Computed values

r²SCAN gives neutral Pd on the Zn site (Pd_Zn) in ordered Mg0.5Zn0.5Pd in #123 (32 atoms per supercell) a density of states within about 0.4 eV of the Fermi level of 0.249 states/eV per atom. rVV10 predicts that an ultrathin sheet of MoVSeTe3 in #12 (number of layers: 2) has a theoretical band gap of 0.00 eV. r2SCAN+SOC predicts that SnSi7GeC in Cm (remark: doubtful: it includes the strain energy of another functional's geometry) has a formation energy of 0.20 eV per atom. r²SCAN gives La3AlGa3 in #44 a mean distance from Al to its 2 nearest neighbours of 2.537 Å. HSE06 predicts that Zr2TiMoC4 in #160 has a density of states within about 0.4 eV of the Fermi level of 0.189 states/eV per atom. HSE06 gives a neutral Ga vacancy (site 3 of 7) in Ga7P4AsSb2 in Cm (28-atom cell, from the pure elements) (remark: doubtful: it includes the strain energy of another functional's geometry) a formation energy of 3.51 eV. LDA gives Sc20TaGe11 in #38 a density of states within about 0.4 eV of the Fermi level of 0.777 states/eV per atom. LDA gives a neutral Mg-on-Sc antisite in MgScZr2 in Pmm2 (32-atom cell) a density of states within about 0.4 eV of the Fermi level of 1.122 states/eV per atom. r2SCAN+rVV10 predicts that Ba2NiO4 in #139 has a formation energy of -2.16 eV per atom. r2SCAN+rVV10 gives the (10-10) face of Mg4NiAu2 in #166 (6.4 Å thin film) a work function of 3.66 eV. r²SCAN predicts that Cd incorporated on the Sb sublattice (Cd_Sb) in stephanite (Ag5SbS4) (substituted fraction x = 1/4) has a theoretical widest gap near the Fermi level of 0.889 eV and a theoretical gap between filled and empty levels of 0.000 eV. Measurements on undoped Ag5SbS4 (stephanite, Cmc21) find a band gap of 1.62 eV (powder, diffuse reflectance spectroscopy). rev-vdW-DF2 gives the (1 1 0) face of Rh5Zn4Si in #123 (6.2 Å thin film) a work function of 5.08 eV. r2SCAN+SOC predicts that Au substituting for Nb in Nb2GaC MAX phase in P63/mmc (1 in 16) has a density of states within about 0.4 eV of the Fermi level of 0.394 states/eV per atom. r2SCAN+rVV10 gives MnNiV2O7 in C2 (remark: not the ground state) a hole mass (harmonic mean over directions) of 1.848 m_e and a largest spin moment on one atom of 4.135 μB. HSE06 predicts that a thin film exposing the (10-10) face of Ti2Rh3Cu (film thickness ~7 Å, {211}-oriented with respect to the parent cubic axes) has a work function of 4.06 eV. HSE06 predicts that neutral Pd on the Se site (Pd_Se) (3-fold site) in Pd5Se8 in #119 (Pd-rich limit, 26-atom supercell) (remark: doubtful: it includes the strain energy of another functional's geometry) has a formation energy of -0.12 eV. TM predicts that Ga substituting for Pd in B2 PdAl in Pm-3m (1 in 16) (remark: doubtful: it includes the strain energy of another functional's geometry) has a substitution energy of 1.73 eV. TPSS predicts that the (1 0 0) face of ordered Ga0.5Al0.5N in #29 (13.6 Å thin film) has an ionization potential of 5.58 eV. GGA-PBEsol gives In5PAs3Sb in Imm2 a lowest optical phonon at the zone centre (negative if imaginary) of 34.40 cm⁻¹. HSEsol+SOC predicts that PtAg in #59 has a theoretical band gap of 0.00 eV. r²SCAN gives a neutral Si monovacancy (V_Si) (site 4 of 4) in Zr3NbSi4C8 in #6 (32 atoms per supercell) (remark: doubtful: the average over energy may be far from the value at the Fermi level itself, and can even change the other way) a density of states within about 0.4 eV of the Fermi level of 0.181 states/eV per atom. HSE06 gives Na incorporated on the Zr sublattice (Na_Zr) in ZrB2 in #164 (substituted fraction x = 1/18) (remark: doubtful: it includes the strain energy of another functional's geometry) a substitution energy of 5.14 eV. r²SCAN predicts that La4AsPTe2 in Pmm2 has a density of 6.038 g/cm³, a mean distance to the nearest neighbour of 3.037 Å, a lattice constant a of 4.396 Å, a lattice constant b of 6.320 Å, a lattice constant c of 9.075 Å and a mean distance from As to its 6 nearest neighbours of 3.068 Å. r²SCAN predicts that neutral Nb on the Ti site (Nb_Ti) in TiNbCo5Al in #25 (32 atoms per supercell) has a mean outward shift of the defect site's first shell of neighbours of 0.016 Å and a largest shift of a host atom of 0.031 Å.